DFT results

r2SCAN meta-GGA predicts that K2NaH2IO6·4H2O (space group P-1) has a density of 2.69 g/cm³, an energy above competing phases of -22 meV/atom and a cohesive energy of 3.47 eV/atom. r2SCAN meta-GGA predicts that the (111) surface of NbRhSb (space group F-43m) has a surface energy of 1.10 J/m2. r2SCAN meta-GGA predicts that zinc blende BePo has a shear modulus of 35 GPa and a Young's modulus of 85 GPa. r2SCAN+rVV10 gives AgGa(SO4)2 (space group C2/m) a volume of 11.9 Å³/atom. HSE06 hybrid DFT gives elpasolite Cs2LiYBr6 a calculated least direct gap of 5.28 eV and a calculated band gap with spin-orbit coupling of 5.16 eV. Experimentally, it has a band gap of 5.7 eV. the RPA on formation and cohesion (on r2SCAN's orbitals) predicts that BaCa2Sb2 (space group P-3m1) has a formation energy by the RPA of -1.23 eV per atom and a cohesive energy by the RPA of 3.30 eV per atom. r2SCAN meta-GGA predicts that FeB-type YNi (space group Pnma) has a bulk modulus of 82 GPa. r2SCAN meta-GGA predicts that fluorite CaF2 has a volume of 13.4 Å³/atom. As measured, it has a volume of 13.59 Å³/atom (diffraction). r2SCAN+rVV10 gives TiNb3S6 (space group P6_322) an energy of formation of -1.49 eV/atom. HSE06 hybrid DFT gives Ba2ZnO3 (space group C2/c) a calculated least direct gap of 4.42 eV. r2SCAN+rVV10 predicts that RbHgBi (space group P6_3/mmc) has a bulk modulus of 22 GPa. r2SCAN meta-GGA gives the (210) surface of TbMgCo4 (space group F-43m) a surface energy of 1.84 J/m2. r2SCAN+U predicts that Mg2MnTa2O8 (space group C2/c) has a largest atomic moment of 4.22 μB, a magnetisation of 0.00 T and a lead of parallel spins over the best other order of -4 meV per magnetic atom. G₀W₀@r2SCAN gives pyrochlore Y2Ti2O7 a least direct gap by G0W0 from r2SCAN of 4.90 eV and an excess of the least direct gap over the band gap by G0W0 from r2SCAN of 0.03 eV. G₀W₀@r2SCAN (with r2SCAN's spin-orbit coupling added) gives Sb4Se3S3 (space group Pmc21) a calculated least direct gap by G0W0 with spin-orbit coupling of 1.59 eV and a calculated excess of the least direct gap over the band gap by G0W0 with spin-orbit coupling of 0.12 eV. r2SCAN meta-GGA predicts that Rh6Ga5 (space group Immm) has a net moment of 0.00 μB/atom. HSE06 hybrid DFT predicts that MgAl2Se4 (space group I-4) has a calculated band gap of 3.78 eV. r2SCAN meta-GGA predicts that the (111) face of Zr2MoIn (space group Fm-3m) has a work function of 3.85 eV. r2SCAN, Reuss's bound at 300 K predicts that CrB-type YGe has a Reuss bulk modulus at 300 K by r2SCAN of 80.1 GPa. r2SCAN meta-GGA gives Rb2AlH5 (space group P4/mmm) a bulk modulus of 21 GPa. r2SCAN+U+rVV10 predicts that triclinic NiV2O6 (remark: the magnetic order is undecided) has a net moment of 0.22 μB/atom. r2SCAN+D4 gives the (100) surface of C6F8 (space group P21/c) a surface energy of 0.08 J/m2. r2SCAN meta-GGA gives Ni5O4(AsO4)2 (space group P-1) a density of 5.24 g/cm³, an energy above competing phases of 29 meV/atom, a cohesive energy of 4.48 eV/atom and a states at Fermi level of 0.25 per eV per atom. r2SCAN meta-GGA gives Sr6Nb7O21 (space group R-3) an energy of formation of -3.12 eV/atom.